Simulation summary

With r²SCAN, we obtain for PdAl$_{2}$ (#225) a lowest optical phonon at the zone centre (negative if imaginary) of 241.1 cm⁻¹.

With HSE06, we obtain for HfO$_{2}$ (#137) (applied [001]–[110] shear of +5.4%) a computed smallest direct gap of 6.491 eV, an energy relative to the unstrained cell of 2.328 meV/atom and a shear stress of 1.263 GPa. Experimentally, unstrained HfO2 (monoclinic, P21/c) has a smallest direct gap of 5.61 eV (powder, 300 K, diffuse reflectance).

Calculations on GaAl$_{3}$N$_{3}$As (#156) with HSE12s yield a density of states within about 0.2 eV of the Fermi level of 0.058 states/eV per atom.

Calculations on VFe$_{2}$ (#139) with BLYP (remark: doubtful) yield a volume of 12.4 Å³/atom.

Calculations on Zr$_{2}$GaN (#160) with PBEsol yield a phonon-limited resistivity at 300 K of 29.7 μΩ cm.

With AM05, we obtain for MoNi$_{3}$ (#194) an energy of formation of -0.06 eV/atom.

Calculations on ScVO$_{3}$ (#161) with r²SCAN (remark: doubtful: the gap is so narrow that the bands may be crossed or inverted) yield a computed band gap of 0.02 eV.

With MACE-MPA-0 (machine-learned potential), we obtain for defect stannite ZnGa$_{2}$Se$_{4}$ an energy of formation of -0.65 eV/atom.